{"formula": "Ga2Ru3Ta", "sg": "P4/mmm", "xc": "r2SCAN meta-GGA", "E_f [eV/atom]": -0.49}
{"formula": "ZnHg2SeTe2", "sg": "Imm2", "case": "under 3 GPa", "xc": "PET-OMat-S (machine-learned potential)", "wavenumber of the lowest-lying optical phonon at the Brillouin zone centre (negative if imaginary) [cm⁻¹]": 11.29}
{"formula": "Mo3SSe4Te", "sg": "Cm", "case": "ε_biax = -3.6% in the (100) plane", "xc": "PET-OMat-S+D3(BJ) (machine-learned potential)", "cell volume per atom [Å³ per atom]": 19.5}
{"formula": "Te5Se3O16", "sg": "Pm", "xc": "r²SCAN+D4", "CBM effective mass [m0]": 0.98}
{"formula": "B3PAsSb", "sg": "Imm2", "xc": "PET-OMat-S (machine-learned potential)", "remark": "without LO-TO splitting", "highest-frequency Γ mode without LO–TO splitting [cm⁻¹]": 703}
{"formula": "Sr3GeO", "sg": "Imma", "xc": "MACE-MPA-0+D3(BJ) (machine-learned potential)", "cell volume per atom [Å³ per atom]": 24.9, "experiment": "Sr3GeO (Pnma): volume = 25.73 Å³/atom (diffraction)"}
{"formula": "Al2CuRu", "sg": "Cmme", "xc": "WC", "remark": "doubtful: it includes the strain energy of another functional's geometry", "E_f [eV/atom]": -0.49}
{"formula": "Ni2PdCo", "sg": "R3m", "case": "ε_biax = -1.2% in the (0001) plane", "xc": "HSE06 hybrid DFT", "cell volume per atom [Å³ per atom]": 12.9}
{"formula": "half-Heusler AlLiGe", "xc": "r2SCAN meta-GGA", "computed minimum direct energy gap [eV]": 1.942}
{"formula": "TiMn2Mg2", "sg": "I4/mmm", "xc": "MACE-MPA-0 (machine-learned potential)", "shear modulus (VRH average) [GPa]": 41.85, "Hill-averaged Young's modulus [GPa]": 98.98, "C11 [GPa]": 110.6, "C12 [GPa]": 27.13, "C13 [GPa]": 32.10, "C33 [GPa]": 71.49}
{"formula": "cubic perovskite VCsF3", "xc": "r2SCAN meta-GGA", "total magnetic moment per atom [Bohr magnetons per atom]": 0.00}
{"formula": "Cu2Mg2Sr3As4", "sg": "P-3m1", "xc": "PET-OMat-S+D3(BJ) (machine-learned potential)", "shear modulus (VRH average) [GPa]": 42.04, "Hill-averaged Young's modulus [GPa]": 101.3, "C11 [GPa]": 125.2, "C12 [GPa]": 33.95, "C13 [GPa]": 28.86, "C33 [GPa]": 88.26}